Computed values

crystal; space group; system; method; remark; calculated minimum direct band gap [eV]; experiment
B₅P₂As₂Sb; I4̄m2; -; PBEsol0; -; 1.663; -
Rb₂PtF₆ (rubidium hexafluoroplatinate(IV)); P3̄m1; shear strain of +0.75% between the [112̄0] and [11̄00] directions; PBE0@PBE; -; 5.510; -
BiSb3S6; -; sheet; HSE06; doubtful: the cells may differ in a second way, such as a distortion that only some of them made, so their differences needn't come from the stated change; 2.276; -
Sn₃GeSi₂N₈; Pm; +1.5% biaxial strain parallel to (100); PBEsol; -; 1.158; -
KAg₂AsO₄; I4̄2m; -; WC; doubtful: the gap is so narrow that the bands may be crossed or inverted; 0.873; -
cubic barium zirconate; -; -; GW (G₀W₀@PBE); -; 4.897; smallest direct gap 4.89 eV (cubic perovskite, UV-visible transmittance)
ScYO₃; P6₃/mmc; at a pressure of 9 GPa; LAK; -; 4.027; -
CsAgF₂; R3̄m; -; HSE06@PBE; -; 3.936; -